When In3GaSe3S [P3m1] (+1.5% biaxial strain in the (0001) plane) is calculated with PBE+D3(BJ), the length of lattice vector a is 3.983 angstrom, the c is 16.30 angstrom, the calculated density is 5.066 g/cm^3, the mean nearest-neighbor separation is 2.600 angstrom, the d_min(Ga–first shell) is 2.545 angstrom and the first-shell Ga bond distance (max.) is 2.634 angstrom. We ran PBEsol on ordered FeGe₀.₂₅Si₀.₇₅ [R3] and found that its length of lattice vector a is 6.277 angstrom, its c is 7.755 angstrom, its calculated density is 7.158 g/cm^3, its mean nearest-neighbor separation is 2.283 angstrom, its d_min(Ge–first shell) is 2.310 angstrom and its first-shell Ge bond distance (max.) is 2.773 angstrom. When Ti₂Si [R3̄m] is calculated with PBE, the length of lattice vector a is 3.576 angstrom, the c is 14.17 angstrom, the calculated density is 3.929 g/cm^3 and the mean nearest-neighbor separation is 2.474 angstrom. When TiTaSiGe [Pmmm] is calculated with PBE, the length of lattice vector a is 3.611 angstrom, the b is 4.665 angstrom, the c is 7.574 angstrom, the calculated density is 8.578 g/cm^3, the mean nearest-neighbor separation is 2.602 angstrom and the d_min(Ti–first shell) is 2.585 angstrom. When Ti2AlN [P63/mmc] (-0.8% biaxial strain in the (0001) plane) is calculated with PBE, the length of lattice vector a is 2.971 angstrom, the c is 13.71 angstrom, the calculated density is 4.335 g/cm^3, the mean nearest-neighbor separation is 2.266 angstrom, the d_min(N–first shell) is 2.077 angstrom and the first-shell N bond distance (max.) is 2.077 angstrom. Measurements on unstrained Ti2AlN (MAX phase, P63/mmc) find a = 2.98, c = 13.61 Å. Measurements on unstrained Ti2AlN (P63/mmc) find a density of 4.31 g/cm³ (ceramic). We ran PBE on Ta₃Mn₂B [P4₁32] and found that its length of lattice vector a is 7.084 angstrom. We ran PBEsol on Hf₂MoCN₂ [P3m1] (-1% (0001) biaxial strain) and found that its length of lattice vector a is 3.140 angstrom, its c is 7.728 angstrom, its calculated density is 12.40 g/cm^3, its mean nearest-neighbor separation is 2.176 angstrom, its d_min(N–first shell) is 2.149 angstrom and its first-shell N bond distance (max.) is 2.302 angstrom. We ran PBEsol on In₂Al₃P₄As [R3m] and found that its length of lattice vector a is 4.012 angstrom, its c is 49.13 angstrom, its calculated density is 3.704 g/cm^3 and its mean nearest-neighbor separation is 2.404 angstrom. We ran PBE on Li₄AgBr₅ [I4/mmm] and found that its length of lattice vector a is 3.974 angstrom, its c is 28.13 angstrom, its calculated density is 4.002 g/cm^3, its mean nearest-neighbor separation is 2.734 angstrom, its d_min(Br–first shell) is 2.714 angstrom and its first-shell Br bond distance (max.) is 2.963 angstrom. When AgCuAs₂S₂ [Pmn2₁] (uniaxially strained by -1% along [100]) is calculated with PBEsol, the length of lattice vector a is 3.771 angstrom, the b is 11.70 angstrom, the c is 5.625 angstrom, the calculated density is 5.157 g/cm^3, the mean nearest-neighbor separation is 2.300 angstrom and the d_min(Ag–first shell) is 2.465 angstrom. When CoAuC2Se2 [Pc] (-0.5% biaxial strain in the (001) plane) is calculated with PBE, the length of lattice vector a is 5.397 angstrom, the b is 5.598 angstrom, the c is 5.425 angstrom, the calculated density is 8.873 g/cm^3, the mean nearest-neighbor separation is 1.996 angstrom and the d_min(C–first shell) is 1.945 angstrom. When Ti₃TaSi₄ [Pmmm] (uniaxially strained by -1.2% along [001]) is calculated with PBEsol, the length of lattice vector a is 3.576 angstrom, the b is 4.334 angstrom, the c is 7.464 angstrom, the calculated density is 6.270 g/cm^3, the mean nearest-neighbor separation is 2.576 angstrom and the d_min(Ta–first shell) is 2.612 angstrom. When YTaAg₂Cu₈ [R3m] (+1% (0001) biaxial strain) is calculated with r2SCAN, the length of lattice vector a is 4.955 angstrom, the c is 24.01 angstrom, the calculated density is 9.697 g/cm^3, the mean nearest-neighbor separation is 2.560 angstrom, the d_min(Y–first shell) is 2.906 angstrom and the first-shell Y bond distance (max.) is 3.072 angstrom. We ran r²SCAN+D3(BJ) on W2SSeTe2 [P3m1] (+1.5% biaxial strain in the (0001) plane) and found that its length of lattice vector a is 3.429 angstrom, its c is 13.38 angstrom, its calculated density is 8.945 g/cm^3, its mean nearest-neighbor separation is 2.572 angstrom, its d_min(Te–first shell) is 2.710 angstrom and its first-shell Te bond distance (max.) is 2.718 angstrom. We ran PBE on Li2PdO2 [Immm] (+1% biaxial strain in the (100) plane) and found that its length of lattice vector a is 3.009 angstrom, its b is 3.834 angstrom, its c is 9.348 angstrom, its calculated density is 4.689 g/cm^3, its mean nearest-neighbor separation is 1.988 angstrom and its d_min(O–first shell) is 1.970 angstrom. When Li2PdO2 (Immm) is measured, a = 2.975, b = 3.74, c = 9.354 Å (diffraction, on the paper's own axes). When unstrained Li2PdO2 (Li2CuO2 type, Immm) is measured, the density is 4.85 g/cm³ (single crystal, X-ray density, single-crystal X-ray diffraction). We ran PBE+U on Li3V8ZnO16 [P-4m2] and found that its length of lattice vector a is 5.906 angstrom and its c is 8.640 angstrom. We ran PBEsol on Pb2HfNbO6 [P4/mmm] (+1% uniaxial strain along [001]) and found that its length of lattice vector a is 4.069 angstrom, its c is 8.251 angstrom, its calculated density is 9.504 g/cm^3, its mean nearest-neighbor separation is 2.200 angstrom, its d_min(O–first shell) is 2.024 angstrom and its first-shell O bond distance (max.) is 2.101 angstrom. When WMo [Cmmm] is calculated with PBE, the length of lattice vector a is 3.167 angstrom, the b is 4.487 angstrom, the c is 4.486 angstrom, the calculated density is 14.57 g/cm^3, the mean nearest-neighbor separation is 2.746 angstrom and the min. NN distance for W is 2.746 angstrom. When LuAl₃O₆ [R3] (uniaxially strained by -0.8% along [11̄00]) is calculated with PBE, the length of lattice vector a is 5.014 angstrom, the c is 13.41 angstrom, the calculated density is 5.970 g/cm^3, the mean nearest-neighbor separation is 1.911 angstrom, the d_min(Al–first shell) is 1.860 angstrom and the first-shell Al bond distance (max.) is 2.025 angstrom. We ran PBE on cassiterite (SnO₂) (+1% (001) biaxial strain) and found that its length of lattice vector a is 4.880 angstrom, its c is 3.221 angstrom, its calculated density is 6.524 g/cm^3, its mean nearest-neighbor separation is 2.091 angstrom, its d_min(Sn–first shell) is 2.091 angstrom and its first-shell Sn bond distance (max.) is 2.117 angstrom. When unstrained SnO2 (cassiterite, P42/mnm) is measured, the density is 6.95 g/cm³ (single crystal). When unstrained SnO2 (tetragonal, P42/mnm) is measured, a = 4.738, c = 3.187 Å. When ordered TiSi₀.₇₅Ge₀.₂₅ [P2/m] (uniaxially strained by +0.8% along [001]) is calculated with PBEsol, the length of lattice vector a is 4.276 angstrom, the b is 3.605 angstrom, the c is 7.601 angstrom, the calculated density is 4.947 g/cm^3, the mean nearest-neighbor separation is 2.607 angstrom and the d_min(Ge–first shell) is 2.653 angstrom. When ZnO is calculated with PBEsol, the length of lattice vector a is 3.232 angstrom, the c is 5.216 angstrom, the calculated density is 5.729 g/cm^3 and the mean nearest-neighbor separation is 1.970 angstrom. As measured, it has a = 3.24, c = 5.18 Å (298 K) and a density of 5.6 g/cm³ (zincite, synthetic). When ordered GaP₀.₅As₀.₅ [Cm] (+1.5% (001) biaxial strain) is calculated with PBE, the length of lattice vector a is 13.38 angstrom, the b is 4.036 angstrom, the c is 6.837 angstrom, the calculated density is 4.492 g/cm^3, the mean nearest-neighbor separation is 2.424 angstrom and the d_min(As–first shell) is 2.482 angstrom. When TiV₂Au₅ [Ibam] is calculated with PBE, the length of lattice vector a is 5.787 angstrom, the b is 11.49 angstrom and the c is 8.122 angstrom. When Ta₂WMoSe₈ [P3m1] (uniaxially strained by -0.75% along [112̄0]) is calculated with PBE+D3(BJ), the length of lattice vector a is 3.350 angstrom, the c is 25.37 angstrom, the calculated density is 8.619 g/cm^3, the mean nearest-neighbor separation is 2.558 angstrom, the d_min(Mo–first shell) is 2.536 angstrom and the first-shell Mo bond distance (max.) is 2.543 angstrom. When NbW2Mo [Pm] (+0.75% uniaxial strain along [100]) is calculated with r2SCAN, the length of lattice vector a is 2.784 angstrom, the b is 4.500 angstrom, the c is 5.298 angstrom, the calculated density is 14.14 g/cm^3, the mean nearest-neighbor separation is 2.753 angstrom and the d_min(Mo–first shell) is 2.752 angstrom. When Ca2SrP2O8 [R-3m] is calculated with r2SCAN, the length of lattice vector a is 5.283 angstrom, the c is 19.05 angstrom, the calculated density is 3.870 g/cm^3, the mean nearest-neighbor separation is 1.737 angstrom, the d_min(O–first shell) is 1.534 angstrom and the first-shell O bond distance (max.) is 1.542 angstrom. We ran PBEsol on ordered Sn₀.₅Ge₀.₅ [P6₃mc] (uniaxially strained by +1.2% along [0001]) and found that its length of lattice vector a is 4.303 angstrom, its c is 7.172 angstrom, its calculated density is 5.526 g/cm^3, its mean nearest-neighbor separation is 2.647 angstrom, its d_min(Sn–first shell) is 2.647 angstrom and its first-shell Sn bond distance (max.) is 2.673 angstrom. When WMoS4 [Pm] (+0.75% biaxial strain in the (001) plane) is calculated with PBE+D3(BJ), the length of lattice vector a is 5.507 angstrom, the b is 3.179 angstrom, the c is 6.263 angstrom, the calculated density is 6.464 g/cm^3, the mean nearest-neighbor separation is 2.406 angstrom and the d_min(Mo–first shell) is 2.406 angstrom. When Ca₂AlBiO₆ [Fm3̄m] (at a pressure of 6 GPa) is calculated with r2SCAN, the length of lattice vector a is 7.749 angstrom, the calculated density is 5.883 g/cm^3, the mean nearest-neighbor separation is 2.047 angstrom and the mean Ca-site bond distance (CN = 12) is 2.741 angstrom. When SiO₂ [I4₁/amd] is calculated with PBEsol, the length of lattice vector a is 3.501 angstrom, the c is 8.471 angstrom, the calculated density is 3.844 g/cm^3, the mean nearest-neighbor separation is 1.766 angstrom, the d_min(Si–first shell) is 1.766 angstrom and the first-shell Si bond distance (max.) is 1.785 angstrom. Experimentally, SiO2 (hexagonal) has a density of 2650 kg/m³ (298 K). We ran rev-vdW-DF2 on Sn₃Ge₂C [P3m1] (-3.6% (0001) biaxial strain) and found that its length of lattice vector a is 3.410 angstrom, its c is 13.12 angstrom, its calculated density is 6.453 g/cm^3, its mean nearest-neighbor separation is 2.368 angstrom, its d_min(Ge–first shell) is 1.911 angstrom and its first-shell Ge bond distance (max.) is 2.810 angstrom.